Computed values

HfZrVS$_{6}$ in Cm (spins antiparallel between neighbouring (110) planes) was studied in rVV10, where its mean atomic volume equals 21.3 Å³/atom.
Within r2SCAN+D3(BJ), BClBrI in P21/m is found to have a mean atomic volume of 32.6 Å³/atom.
Within DFT-r2SCAN, K$_{2}$SrPbSn$_{2}$O$_{7}$ in P3 is found to have a mean atomic volume of 20.6 Å³/atom.
Within DFT-r2SCAN, ordered Sn$_{0.2}$Ge$_{0.8}$Se in Immm is found to have a mean atomic volume of 23.2 Å³/atom.
PtCu3 in Pm-3m was studied in DFT-PBEsol, where its mean atomic volume equals 12.3 Å³/atom.
Within DFT-PBEsol, PbSn$_{4}$S$_{5}$ in C2/m is found to have a mean atomic volume of 24.1 Å³/atom.
Within N12, Ta$_{2}$TiSiC$_{4}$ in P3m1 is found to have a mean atomic volume of 12.4 Å³/atom.
Within DFT-r2SCAN, ZrTiZnGa in I$\bar{4}$m2 (ε$_{biax}$ = -2.4% in the (001) plane) is found to have a mean atomic volume of 16.6 Å³/atom.
Zr$_{4}$Mn$_{2}$Ir$_{4}$NiPtAl$_{4}$ in I$\bar{4}$2m was studied in DFT-PBEsol, where its mean atomic volume equals 15.0 Å³/atom.
Within DFT-r2SCAN, stannite Cu$_{2}$CdGeTe$_{4}$ (-1% axial strain in the [001] direction) is found to have a mean atomic volume of 28.6 Å³/atom.
TaNb$_{6}$ in I4/mmm was studied in DFT-r2SCAN, where its mean atomic volume equals 18.0 Å³/atom.
CaPt$_{2}$Au$_{4}$ in I4/mmm (-1.2% axial strain in the [110] direction) was studied in DFT-HSE06, where its mean atomic volume equals 18.6 Å³/atom.
Within DFT-PBEsol, thortveitite-type Mg2As2O7 in C2/m (-1% uniaxial strain along [010]) is found to have a mean atomic volume of 11.8 Å³/atom. Experiment gives unstrained Mg2As2O7 (C2/m) a volume of 11.77 Å³/atom (diffraction).
SiCl$_{2}$F$_{3}$I in Cmce was studied in PET-MAD-S 1.6+D3(BJ) (machine-learned potential), where its mean atomic volume equals 22.5 Å³/atom.
Ga$_{2}$Si$_{2}$O$_{7}$ in C2/m was studied in DFT-PBEsol, where its mean atomic volume equals 10.4 Å³/atom.
Within EAM (force field), Fe$_{3}$Pt in P2/m is found to have a mean atomic volume of 11.6 Å³/atom. As measured, Fe3Pt (Pm-3m) has a volume of 14.49 Å³/atom (diffraction).
Y$_{3}$Co$_{7}$Au$_{2}$ in R$\bar{3}$m was studied in DFT-PBEsol, where its mean atomic volume equals 15.1 Å³/atom.
Within DFT-PBEsol, ThRhAs in P$\bar{4}$3m is found to have a mean atomic volume of 22.0 Å³/atom.
Within DFT-PBEsol, In2Se in Fmm2 is found to have a mean atomic volume of 26.1 Å³/atom.
Within r2SCAN+D3(BJ), CdBrI in P6$_{3}$mc (4 GPa) is found to have a mean atomic volume of 28.6 Å³/atom.
Within BEEF-vdW, Fe$_{3}$Ir in P4/mmm is found to have a mean atomic volume of 12.9 Å³/atom.
Within DFT-PBEsol, NiAs-type niobium monosulfide (2.5 GPa) is found to have a mean atomic volume of 14.9 Å³/atom. In the lab, NbS (P63/mmc) at ambient pressure shows a volume of 15.42 Å³/atom (diffraction).
Within rev-vdW-DF2, WSSe in P-6m2 (-1% biaxial strain in the (0001) plane) is found to have a mean atomic volume of 18.9 Å³/atom.
Zr$_{2}$IrRu$_{3}$ in R$\bar{3}$m was studied in DFT-PBEsol, where its mean atomic volume equals 16.1 Å³/atom.
Within DFT-HSE06, ScGaSi$_{2}$ in P$\bar{3}$m1 is found to have a mean atomic volume of 17.7 Å³/atom.
Within DFT-PBEsol, lithium scandate in R$\bar{3}$m is found to have a mean atomic volume of 12.4 Å³/atom.
Ir$_{3}$PdNi$_{4}$ in Pmm2 was studied in DFT-PBEsol, where its mean atomic volume equals 12.4 Å³/atom.
Within DFT-PBEsol, SnSi3CGe3 in P3m1 is found to have a mean atomic volume of 19.8 Å³/atom.
Within DFT-r2SCAN, ordered Be$_{3}$Cd$_{0.5}$Hg$_{0.5}$S$_{4}$ in F$\bar{4}$3m is found to have a mean atomic volume of 17.0 Å³/atom.
LaAu$_{4}$Pb$_{3}$ in P4/mmm was studied in PET-OMAD-S (machine-learned potential), where its mean atomic volume equals 25.1 Å³/atom.
gallium(II) sulfide in P6$_{3}$/mmc (initial structure: NiAs type) was studied in DFT-PBEsol, where its mean atomic volume equals 17.6 Å³/atom.
Within PET-OMAD-S+D3(BJ) (machine-learned potential), HfGeSeTe$_{3}$ in Cmc2$_{1}$ (6 GPa) is found to have a mean atomic volume of 22.8 Å³/atom.